FeSeO4 [Cmcm] / HISS (remark: not the ground state; doubtful: it relaxed to a cell whose proportions differ from the given one's by over 8%) / largest spin moment on one atom: 4.218 μB
VNbSe$_{4}$ [Pm] / vdW-DF / largest spin moment on one atom: 1.609 μB
MnSO4 [Cmcm], -1.2% biaxial strain in the (001) plane / SCAN / largest spin moment on one atom: 4.599 μB [measured: unstrained MnSO4 (orthorhombic, Cmcm): ordered moment 4.8 μB (for Mn, 4.2 K)]
MnS$_{6}$F$_{2}$ [C2/m], -1.2% (010) biaxial strain / r²SCAN+SOC / largest spin moment on one atom: 4.548 μB / largest orbital moment on one atom, in size: 0.000 μB
AlCr$_{2}$ [P$\bar{3}$m1], parallel magnetic moments / DFT-r2SCAN / largest spin moment on one atom: 0.004 μB [measured: AlCr2 (I4/mmm): ordered moment 0.9 μB (for Cr, neutron diffraction)]
Pu$_{2}$SOF$_{2}$ [I222] / DFT-r2SCAN / largest spin moment on one atom: 4.452 μB / energy relative to the P-4m2 order with 33% unlike pairs: -166.0 meV/atom
LaCmBr$_{3}$Cl$_{3}$ [P$\bar{6}$], uniaxial strain ε = -3% along [11$\bar{2}$0] / DFT-PBEsol / largest spin moment on one atom: 6.729 μB / energy relative to the unstrained cell: 2.917 meV/atom / uniaxial stress, positive in tension: -1.093 GPa
MnScCl$_{5}$ [C2/c], AFM ↑↓↑↓ / LDA+U (remark: doubtful: it relaxed to a cell whose proportions differ from the given one's by over 8%) / largest spin moment on one atom: 4.513 μB / energy relative to the parallel start: -2.089 meV per Mn atom
Li2CrCl4 [C2/m] / DFT-HSE06 / largest spin moment on one atom: 3.715 μB
AlB2-type MnB2 [P6/mmm], +3.38% shear strain between [1-100] and [0001] / DFT-HSE06 (remark: doubtful: the result may have an error that comes from the set-up or the analysis) / largest spin moment on one atom: 3.450 μB [measured: unstrained MnB2 (P6/mmm): ordered moment 2.6 μB (powder, for Mn, neutron diffraction)]
Ag$_{3}$Pt$_{4}$Ir [P3m1], +1% (0001) biaxial strain / DFT-r2SCAN (remark: doubtful) / largest spin moment on one atom: 0.644 μB
Ba2Al3FeO8 [P3] / OFR2 / largest spin moment on one atom: 3.845 μB